{"formula": "SrReO3", "sg": "Pm-3m", "xc": "HSE06", "mean atomic volume [Å³/atom]": 12.5}
{"formula": "orthorhombic CsLiTiS3", "sg": "No. 63", "xc": "r2SCAN+rVV10", "mean atomic volume [Å³/atom]": 23.6}
{"formula": "cubic ordered Na1.5Li1.5Hg", "sg": "No. 224", "xc": "r2SCAN", "mean atomic volume [Å³/atom]": 22.1}
{"formula": "orthorhombic Li3CuO2", "sg": "No. 72", "xc": "r2SCAN", "mean atomic volume [Å³/atom]": 9.1}
{"formula": "monoclinic ordered SiSe0.5S1.5", "sg": "No. 4", "xc": "r2SCANh", "mean atomic volume [Å³/atom]": 23.1}
{"formula": "orthorhombic NiGaGe", "sg": "No. 64", "case": "no spin", "xc": "r2SCAN", "mean atomic volume [Å³/atom]": 14.4}
{"formula": "LiBaBr3", "sg": "R-3c", "xc": "r2SCAN+rVV10", "mean atomic volume [Å³/atom]": 27.9}
{"formula": "tetragonal W2Ni6Be3", "sg": "No. 139", "xc": "r2SCAN", "mean atomic volume [Å³/atom]": 10.4}
{"formula": "tetragonal NaRh2GaAs", "sg": "No. 107", "xc": "r2SCAN+rVV10", "mean atomic volume [Å³/atom]": 17.4}
{"formula": "Zr3FeSb5", "sg": "P63/mcm", "xc": "r2SCAN", "mean atomic volume [Å³/atom]": 22.4}
{"formula": "VCr2C2", "sg": "Cmcm", "xc": "r2SCAN", "mean atomic volume [Å³/atom]": 9.6, "experimental value": "volume 9.27 Å³/atom (diffraction)"}
{"formula": "orthorhombic K2AgBr3F", "sg": "No. 38", "xc": "r2SCAN+rVV10", "mean atomic volume [Å³/atom]": 27.8}
{"formula": "CaCdZn", "sg": "P-6m2", "xc": "PBEsol", "mean atomic volume [Å³/atom]": 22.8}
{"formula": "hexagonal Ni6PtSb", "sg": "No. 187", "xc": "r2SCAN", "mean atomic volume [Å³/atom]": 12.2}
{"formula": "trigonal Fe2Al2Mo2O13", "sg": "No. 149", "xc": "r2SCAN", "mean atomic volume [Å³/atom]": 12.0}
{"formula": "tetragonal NaIr2Ge2", "sg": "No. 139", "xc": "r2SCAN", "mean atomic volume [Å³/atom]": 17.6}
{"formula": "Cs2Ni2O3", "sg": "I4/mmm", "xc": "r2SCAN", "mean atomic volume [Å³/atom]": 28.7}
{"formula": "Sc2SiI", "sg": "P63/mmc", "xc": "r2SCAN", "mean atomic volume [Å³/atom]": 24.0}
{"formula": "orthorhombic NaFeCl4", "sg": "No. 19", "xc": "r2SCAN+U", "mean atomic volume [Å³/atom]": 26.3, "experimental value": "volume 26.45 Å³/atom (diffraction)"}
{"formula": "rhombohedral Mn2GeRuO6", "sg": "No. 146", "xc": "r2SCAN+U", "mean atomic volume [Å³/atom]": 10.7}
{"formula": "Cs2BeSn4", "sg": "F-43m", "xc": "r2SCAN", "mean atomic volume [Å³/atom]": 34.9}
{"formula": "hexagonal YAlCO", "sg": "No. 186", "xc": "r2SCAN", "mean atomic volume [Å³/atom]": 13.4}
{"formula": "monoclinic Al3PSe3", "sg": "No. 6", "xc": "r2SCAN", "mean atomic volume [Å³/atom]": 23.5}
{"formula": "cubic PbTiO3", "xc": "r2SCAN", "mean atomic volume [Å³/atom]": 12.2, "experimental value": "PbTiO3 (P4mm): volume 12.67 Å³/atom (158 K, diffraction)"}